Computed values

| crystal | symmetry | case | method | remark | result | measured |
|---|---|---|---|---|---|---|
| mikasaite (Fe₂(SO₄)₃) | - | - | r²SCAN+U | - | G-modulus 36 GPa; elastic modulus (E) 87 GPa | - |
| monoclinic Al₂Te₅ | #12 | (101̄) facet | r²SCAN+rVV10 | - | E_surf 0.20 J/m^2 | - |
| trigonal Hf₂ZrC₃ | #164 | - | r²SCAN | - | bulk modulus B0 240 GPa | - |
| triclinic Sr₂₂Nb₁₀O₄₇ | #1 | - | r²SCANh | - | theoretical band gap 4.01 eV | - |
| FeSn2 | I4/mcm | double counting: fixed, kelvin: 600 | r²SCAN+DMFT at 600 K with a fixed double counting | - | relative change in resistivity for a tenfold reduction in the assumed scattering rate 14 %; κe(600 K) from paramagnetic DMFT 10.6 W/(m·K) | - |
| tetragonal Mg₂SnGeP₄ | #82 | - | HSE | - | theoretical Eg (direct) 2.27 eV | - |
| monoclinic Na₃Sr₂TaO₆ | #12 | - | PBE0 | without LO-TO splitting | top zone-centre optical mode 677 cm-1 | - |
| Sr4SbI5 | C2/m | - | Boltzmann equation in r²SCAN+rVV10 | - | ratio of coherence conductivity κc to total lattice thermal conductivity κL at room temperature (BTE with the r2SCAN functional) 12.61 %; r2SCAN Boltzmann-transport lattice thermal conductivity anisotropy (highest/lowest direction) at room temperature 2.28; minimum over directions of the lattice thermal conductivity κl at room temperature from r2SCAN Boltzmann transport 0.55 W/(m·K); average relative linewidth ⟨Γ/ω⟩ at room temperature from the r2SCAN phonon Boltzmann equation 3.21 %; average lattice thermal conductivity at room temperature from the Boltzmann transport equation with r2SCAN 0.83 W/(m·K) | - |
| B1 ScN | - | - | r²SCAN+rVV10 | - | enthalpy of formation -2.26 eV/atom | formation enthalpy = -284.5 kJ/mol (single crystal, 298 K) |
| rhombohedral YScAl₂C₂O₂ | #166 | - | r²SCAN | - | magnetization M 0.00 μB per atom | - |
| tetragonal AgCd₂AlS₄ | #121 | - | HSE | - | theoretical band gap 2.46 eV | - |
| rhombohedral In₆ReO₁₂ | #148 | - | r²SCAN | - | mass per unit volume 7.57 g/cm³; E_hull (compound itself excluded from the hull) 42 meV/atom; crystal binding energy relative to isolated atoms 4.71 eV/atom | - |
| TmCuTe2 | R-3m | - | DD-r²SCANH | 4f levels left out | offset of the lowest direct gap above the band gap computed with DD-r²SCANH 0.84 eV | - |
| monoclinic RaZr₂O₅ | #12 | - | r²SCAN | - | lattice thermal conductivity along the most conductive direction at room temperature (BTE, r2SCAN) 3.06 W/(m·K) | - |
| orthorhombic Hf₄NbGe₄ | #62 | element: Ge | PBEsol, harmonic | - | PBEsol frequency of the lowest zone-center optical mode (imaginary given as negative) 53 cm-1; highest Γ-point phonon frequency without LO-TO splitting (PBEsol) 288 cm-1; lowest phonon frequency at cell-doubling q-points (PBEsol, negative if imaginary) 31 cm-1; PBEsol minimum phonon frequency ω_min (negative if imaginary, otherwise set to 0) 0 cm-1; maximum phonon frequency (PBEsol) 289 cm-1; mean vibrational frequency calculated with the PBEsol functional 163 cm-1 | - |
| chalcopyrite CuGaTe₂ | #122 | temperature: 300 | HSE | - | lattice thermal conductivity along the c axis at room temperature (BTE, HSE06) 10.32 W/(m·K) | thermal conductivity = 8 W/(m K) (polycrystal, 295 K, laser flash with Dulong-Petit heat capacity) |